Calculated properties

InGaAlN3 [No. 8] by PET-OMat-S (machine-learned potential) -> G_H 87.21 GPa, Young's modulus E in the Hill approximation 220.1 GPa, Hill-averaged Poisson ratio 0.262, Vickers hardness (empirical model) 13.17 GPa, longitudinal sound velocity v_l (polycrystalline) 6.998 km/s, polycrystalline transverse sound velocity 3.976 km/s
zincblende GeC [No. 216] by MACE-MPA-0 (machine-learned potential) -> G_H 114.8 GPa, Young's modulus E in the Hill approximation 284.3 GPa, single-crystal elastic constant C11 281.3 GPa, single-crystal elastic constant C12 130.8 GPa, single-crystal elastic constant C44 152.4 GPa, Hill-averaged Poisson ratio 0.238
wurtzite AlSb by RPBE+D3 -> G_H 29.09 GPa, Young's modulus E in the Hill approximation 73.71 GPa, single-crystal elastic constant C11 95.13 GPa, single-crystal elastic constant C12 36.08 GPa, single-crystal elastic constant C13 24.82 GPa; vs lab value: AlSb (F-43m): shear modulus 32.5 GPa (isotropic average); AlSb (zincblende, F-43m): Young's modulus 79.4 GPa (isotropic polycrystal average)
Ba2ScSbO6 [Fm-3m] by DFT-PBE -> G_H 88.85 GPa, Young's modulus E in the Hill approximation 218.9 GPa
Bi2TeSe [P3m1] by SevenNet-0+D3(BJ) (machine-learned potential) -> G_H 14.05 GPa, Young's modulus E in the Hill approximation 38.15 GPa, single-crystal elastic constant C11 65.35 GPa, single-crystal elastic constant C12 31.53 GPa, single-crystal elastic constant C13 37.77 GPa, single-crystal elastic constant C33 58.06 GPa
ordered Ba0.5Ca0.5F2 [No. 166] by SevenNet-0 (machine-learned potential) -> G_H 20.63 GPa, Young's modulus E in the Hill approximation 55.71 GPa, single-crystal elastic constant C11 80.30 GPa, single-crystal elastic constant C12 56.37 GPa, single-crystal elastic constant C13 45.40 GPa, single-crystal elastic constant C33 102.3 GPa
trigonal Te by DFT-PBEsol (remark: doubtful) -> G_H 23.47 GPa, Young's modulus E in the Hill approximation 58.00 GPa, single-crystal elastic constant C11 53.83 GPa, single-crystal elastic constant C12 13.10 GPa, single-crystal elastic constant C13 33.74 GPa, single-crystal elastic constant C33 88.36 GPa; vs lab value: shear modulus 16.7 GPa (polycrystal, 298 K), Young's modulus 43 GPa (trigonal), C11 32.57 GPa (single crystal), C12 8.6 GPa (trigonal, single crystal), C13 24.9 GPa (trigonal, single crystal, 298 K), C33 71 GPa (single crystal)
SrCaAsBr [P4/mmm] by PET-MAD-S 1.6 (machine-learned potential) -> G_H 30.57 GPa, Young's modulus E in the Hill approximation 73.22 GPa, Hill-averaged Poisson ratio 0.198, longitudinal sound velocity v_l (polycrystalline) 4.510 km/s, polycrystalline transverse sound velocity 2.768 km/s, θ_D from elastic constants 294.7 K
ordered Ga0.5In0.5Sb [No. 156] by revPBE -> G_H 21.76 GPa, Young's modulus E in the Hill approximation 54.52 GPa, single-crystal elastic constant C11 67.20 GPa, single-crystal elastic constant C12 24.00 GPa, single-crystal elastic constant C13 16.88 GPa, single-crystal elastic constant C33 81.59 GPa
Rb2WCl6 [No. 225], at the lattice parameters of Cs2WCl6 by SevenNet-l3i5 (machine-learned potential) -> G_H 2.47 GPa, Young's modulus E in the Hill approximation 6.54 GPa, single-crystal elastic constant C11 8.36 GPa, single-crystal elastic constant C12 5.06 GPa, single-crystal elastic constant C44 3.24 GPa, Hill-averaged Poisson ratio 0.323
Ag3SCl [R3] by DFT-PBEsol -> G_H 13.97 GPa, Young's modulus E in the Hill approximation 38.87 GPa, single-crystal elastic constant C11 88.54 GPa, single-crystal elastic constant C12 60.25 GPa, single-crystal elastic constant C13 45.03 GPa
Mg3Se2Te [No. 164] by PET-OMat-S (machine-learned potential) -> G_H 35.91 GPa, Young's modulus E in the Hill approximation 88.58 GPa, single-crystal elastic constant C11 102.6 GPa, single-crystal elastic constant C12 30.43 GPa, single-crystal elastic constant C13 32.39 GPa, single-crystal elastic constant C33 102.3 GPa
PbSiGe2 [P3m1] by PET-OMAD-S (machine-learned potential) -> G_H 22.17 GPa, Young's modulus E in the Hill approximation 58.49 GPa, single-crystal elastic constant C11 86.60 GPa, single-crystal elastic constant C12 37.20 GPa, single-crystal elastic constant C13 34.93 GPa, single-crystal elastic constant C33 98.80 GPa
TiSiO4 [No. 5] by MACE-MPA-0 (machine-learned potential) -> G_H 15.97 GPa, Young's modulus E in the Hill approximation 41.34 GPa
Ti2Ru4AgAl3 [No. 99] by PET-OMat-S (machine-learned potential) -> G_H 72.07 GPa, Young's modulus E in the Hill approximation 187.4 GPa, single-crystal elastic constant C11 291.9 GPa, single-crystal elastic constant C12 102.9 GPa, single-crystal elastic constant C13 125.5 GPa, single-crystal elastic constant C33 164.0 GPa
ScCo6AsP3 [No. 187] by MACE-MPA-0 (machine-learned potential) -> G_H 92.86 GPa, Young's modulus E in the Hill approximation 240.8 GPa